Computed values

| compound | space group | system | theory | remark | computed bandgap energy [eV] | experimental value |
|---|---|---|---|---|---|---|
| AuAgBiSe3 | P21/m | - | HSE06 hybrid DFT | - | 0.00 | - |
| Li2O | P42/mnm | (001) surface, 13.8 Å film | HISS | - | 5.16 | bulk Li2O (Fm-3m): optical gap 6.6 eV (optical absorption) |
| InGaAs2 | - | (110) film, about 8 Å thick | HSE06 hybrid DFT | - | 1.66 | - |
| Ga1 Pt4 Zn3 | I4/mmm | - | HISS | - | 0.00 | - |
| C1 Mo2 N1 Ti2 (010) surface | Imm2 | thickness t = 6.3 Å | DFT-LDA | - | 0.00 | - |
| Ca2 Si2 Sr1 Zn2 (11$\bar{2}$0) surface | R$\bar{3}$m | thickness t = 4.2 Å | HSE06 hybrid DFT | - | 0.00 | - |
| fluorite-type PtSn$_2$ (110) surface | - | thickness t = 6.8 Å | r2SCAN+SOC | - | 0.00 | - |
| S1 Se2 Si1 Sn2 Te1 | Cm | - | GGA-PBEsol | - | 0.41 | - |
| rubidium nickel tribromide (10$\bar{1}$0) surface | P6$_3$/mmc | thickness t = 12.5 Å | r2SCAN+rVV10 | not the ground state | 1.73 | - |
| As1 In2 P1 | Pca2$_1$ | - | GGA-PBEsol | doubtful: the gap is so narrow that the bands may be crossed or inverted | 0.05 | - |
| Mo6 Nb1 W3 (010) surface | P2$_1$/m | thickness t = 4.4 Å | HSE12s | - | 0.00 | - |
| In4 La5 Sr1 (110) surface | P4/mmm | thickness t = 11.0 Å | HSE06 hybrid DFT | - | 0.00 | - |